Calculated properties

Crystal  Space group  Functional  Result  experiment
Bi2WO6 (bismuth tungstate)  Aea2, orthorhombic  DFT-r2SCAN  theoretical energy gap 2.31 eV  -
Fe3Ge  Pm-3n, cubic  mBEEF  mean atomic volume 12.1 Å3/atom  Fe3Ge (P63/mmc): volume 12.21 Å³/atom (diffraction)